At the GGA-PBEsol level, CaBe2Ge2-type Pd₂Sb₂Sr shows a volume of 22.8 Å³/atom. At the GGA-PBEsol level, AgAu₂Ga₂Sc (space group P3̄m1) shows a volume of 17.2 Å³/atom. At the r2SCAN+D3(BJ) level, KLiTe (space group P4/nmm) shows a volume of 29.1 Å³/atom. In the lab, KLiTe (P4/nmm) shows a volume of 30.12 Å³/atom (diffraction). At the PET-OMat-S (machine-learned potential) level, LaPRh (space group P6₃/mmc) shows a volume of 20.7 Å³/atom.